Crystal	Space group	Case	experiment	Method	Remark	Volume per atom [A^3/atom]
trigonal GeSi$_2$	#156	-	-	DFT (PBE)	-	22
orthorhombic SrFeOS	#47	-	-	PET-OMat-S (machine-learned potential)	doubtful: it relaxed to a cell whose proportions differ from the given one's by over 8%	20
trigonal Hf$_2$ZrCN$_2$	#164	-	-	DFT (PBE)	-	12
Hf2TiN3	P-3m1	+1.5% biaxial strain in the (0001) plane	-	PET-OMAD-S (machine-learned potential)	-	11
monoclinic In$_2$AlSb$_3$	#8	-	-	DFT (PBEsol)	-	33
orthorhombic Ga$_3$PAsSb	#44	-	-	PET-OMat-S (machine-learned potential)	-	25
MnFe3Ge8	C222	+1% uniaxial strain along [010]	-	DFT-LDA	-	13
quartz-type BPO4	P3121	-	volume 9.48 Å³/atom (diffraction)	DFT-LDA	-	9